First-principles data

PBE0 gives Zn4S3Te in R3m a calculated smallest valence-to-conduction band gap at the same k-point of 1.813 eV.
r2SCAN meta-GGA predicts that ScIn3O6 in R-3 has a V/N of 12.8 Å3/atom.
DFT (PBEsol) predicts that Mn2C in Pnnm has a V/N of 9.3 Å3/atom.
HSE06 hybrid DFT predicts that CuZr2Sb3 in P-4m2 has a ΔHf of -0.58 eV per atom.
GFN1-xTB (tight binding) predicts that Mo2WTaS8 in P3m1 (remark: doubtful: it relaxed to a cell whose proportions differ from the given one's by over 8%) has a V/N of 17.3 Å3/atom.
BEEF-vdW predicts that NiSn in P63/mmc (on the lattice of IrSn) has an electronic density of states near the Fermi level (within about 0.2 eV) of 0.726 states/eV per atom and a maximum site-projected spin moment of 0.000 μ_B.
r2SCAN meta-GGA predicts that SnThTl2S4 in P2/m has a V/N of 28.2 Å3/atom.
r2SCAN meta-GGA predicts that BiK2O3F in I4mm has a V/N of 16.7 Å3/atom.
PET-OMat-S (machine-learned potential) predicts that HgSc4Sb4S in R3m has a V/N of 34.4 Å3/atom.
r2SCAN+D3(BJ) gives PtHf2S6 in P-3m1 (under uniaxial strain of -2% in the [11-20] direction) a strain energy of 4.234 meV atom⁻¹ and a uniaxial tensile stress (negative in compression) of -3.235 GPa.
HSE06 hybrid DFT predicts that InGa2AlAs4 in Pmm2 (+1.6% biaxial strain in the (100) plane) has a calculated band gap of 0.99 eV.
optB88-vdW predicts that MoWS2Se2 in P-6m2 (remark: without LO-TO splitting) has a highest optical phonon frequency at Γ of 410 1/cm.
r2SCAN meta-GGA predicts that Zn2SrP in I-4m2 has an electronic density of states near the Fermi level (within about 0.2 eV) of 0.317 states/eV per atom, a mean Fermi speed of 5.954 10⁵ m/s, a polarization-averaged intraband plasma energy of 3.833 eV, an ωp (basal plane) of 4.077 eV, an intraband plasma energy for polarisation parallel to the c axis of 3.289 eV and a ρ0λ averaged over transport directions of 21.44 10⁻¹⁶ Ω m².
rSCAN predicts that B2 VFe (-2% biaxial strain parallel to (001)) (remark: doubtful) has an electronic density of states near the Fermi level (within about 0.2 eV) of 0.930 states/eV per atom, a mean Fermi speed of 3.627 10⁵ m/s, a spin polarization near the Fermi level of 26.96 %, a maximum site-projected spin moment of 2.229 μ_B, a strain energy of 6.518 meV atom⁻¹ and a direction-averaged in-plane stress σip (positive for tension) of -4.614 GPa. When unstrained VFe (Pm-3m) is measured, the ordered moment is 0.91 μB (for Fe, ordered alloy, average Fe moment).
r2SCAN meta-GGA gives Ga2Mg3O6 in R3m (-2.4% biaxial strain parallel to (0001)) a static dielectric constant of 9.7.
r2SCAN+D3(BJ)-ATM predicts that brookite (TiO2) (under uniaxial strain of -0.8% in the [001] direction) has a V/N of 10.6 Å3/atom. When unstrained TiO2 (Pbca) is measured, the volume is 10.72 Å³/atom (diffraction).